Simulation summary

At the DFT (PBEsol) level, Cu3AgPb2S4Se2 (space group P1) shows an atomic volume of 23 A^3/atom.
According to HSE06+D3(BJ), Sb6SeS5 (space group P1) (at 2 GPa) has a computed energy band gap of 0.0 eV.
According to rVV10, Mn3Al2Sn (space group Cmmm) has a ΔEf of 0.0 eV/atom.
At the PET-OMat-S (machine-learned potential) level, Ba4Sr3MgSn4 (space group Pm) shows an atomic volume of 40 A^3/atom.
According to DFT (PBEsol), Fe2Ni5Zn (space group I4/mmm) has a magnetization M of 0.9 μ_B/atom.
At the r2SCAN meta-GGA level, Pb7STe6 (space group C2/m) (+1% biaxial strain in the (001) plane, other dimensions held) shows a mean nearest-neighbor separation of 3.176 Å, a minimum distance from S to its nearest neighbors of 3.063 Å and a first-shell S bond distance (max.) of 3.105 Å.
At the MACE-MPA-0 (machine-learned potential) level, Ba2AgNiSb2 (space group P-6m2) shows an elastic tensor component C44 of 24.83 GPa, a ν_VRH of 0.273, a longitudinal sound velocity vl (polycrystalline) of 3.477 km s⁻¹, a vt (polycrystal) of 1.942 km s⁻¹ and an elastic-constant Debye temperature TD of 207.1 K.
At the r2SCAN meta-GGA level, Ba5Bi2OTe (space group P4/mmm) shows an incompressibility of 33 GPa.
At the r2SCAN+rVV10 level, Lu2SeO5 (space group Aem2) shows an atomic volume of 14 A^3/atom.
According to r2SCAN-L, Ti3MoN4 (space group R-3m) (+1% biaxial strain in the (0001) plane) has a computed energy band gap of 0.0 eV.
At the DFT-LDA level, C14H12Cl6Si2 (space group P-1) (at 1 GPa) shows a me* of 1.90 mₑ.
At the HSE06 hybrid DFT level, SrTiV2O8 (space group P-3m1) (+3.6% biaxial strain in the (11-20) plane) shows a computed energy band gap of 3.7 eV.
At the r2SCAN+D3(BJ) level, YBrClI (space group P-1) (+0.5% uniaxial strain along [010]) shows a first-shell Cl bond distance (max.) of 3.456 Å and an average lateral strain of -0.231 %.
At the DFT (PBEsol) level, Li2US3 (space group C2/m) shows a length of lattice vector a of 6.574 Å, a b lattice parameter of 11.37 Å, a c lattice constant of 6.417 Å, a ρ of 5.130 g/cc, a mean nearest-neighbor separation of 2.645 Å and a β (conventional cell) of 110.0 deg.
At the GW (G0W0 from PBE) level, YScGaN3 (space group Imm2) shows a computed lowest direct bandgap of 2.474 eV.
According to DFT (PBEsol), Na2CN2 (space group C2/m) has a me* of 0.70 mₑ.
According to TPSS, WPt3 (space group Pm-3n) (remark: doubtful: it includes the strain energy of another functional's geometry) has a ΔEf of -0.1 eV/atom.
According to DFT (PBEsol), TiFeNiGa (space group F-43m) (remark: not the ground state) has a computed energy band gap of 0.0 eV.
At the rev-vdW-DF2 level, Ac2SiI2 (space group P-3m1) (on the lattice of Ac2SiBr2) shows an elastic tensor component C44 of 34.20 GPa and a ν_VRH of 0.334.
According to HSE06 hybrid DFT, Ta3MoC4 (space group I4/mmm) has a ΔEf of -0.5 eV/atom.
At the SevenNet-l3i5 (machine-learned potential) level, In3Ga2Sb5 (space group C2) shows a ΔEf of -0.1 eV/atom.
At the ωB97X level, Sr2Ca2Bi2Se (space group I4/mmm) (at 4 GPa) shows a computed lowest direct bandgap of 4.728 eV and an optical transition energy (median) of 7.287 eV.
At the HSE06 hybrid DFT level, CdO (space group Pm-3m) (at 12 GPa) shows an atomic volume of 11 A^3/atom. Measurements on CdO (Fm-3m) at ambient pressure find a volume of 12.94 Å³/atom (diffraction).
At the r2SCAN meta-GGA level, SrNiGa6 (space group P4/mmm) shows an elastic tensor component C33 of 141.4 GPa, an elastic tensor component C44 of 34.74 GPa, a ν_VRH of 0.281, a longitudinal sound velocity vl (polycrystalline) of 4.460 km s⁻¹, a vt (polycrystal) of 2.460 km s⁻¹ and an elastic-constant Debye temperature TD of 309.9 K.
At the vdW-DF-C09 level, MoRh2Pt (space group Pmm2) shows a near-Fermi-level density of states (DOS, window half-width ≈ 0.2 eV) of 1.054 states/eV per atom and a mean Fermi velocity ⟨vF⟩ of 3.505 10⁵ m/s.
According to mBJ, YSbO4 (space group I41/amd) has a me* of 0.55 mₑ.
According to revTPSS, K2MoOCl5 (space group I4mm) (-2% uniaxial strain along [100]) has a magnetization M of 0.1 μ_B/atom.
According to DFT (PBEsol), TaMo7 (space group P4/mmm) (-2.4% uniaxial strain along [110], other dimensions held) has a computed energy band gap of 0.0 eV.
At the SOGGA level, ZnSnO3 (space group Amm2) shows an atomic volume of 17 A^3/atom.
According to PET-OMat-S (machine-learned potential), Ti2Mo5Co (space group Pmmm) has an atomic volume of 15 A^3/atom.
At the MGGAC level, HfPdFeGa (space group I-4m2) shows a near-Fermi-level density of states (DOS, window half-width ≈ 0.4 eV) of 0.525 states/eV per atom and a highest spin moment of any atom of 1.917 μ_B.
At the r2SCAN meta-GGA level, TiAu2Ga (space group P4/mmm) shows a ΔEf of -0.3 eV/atom.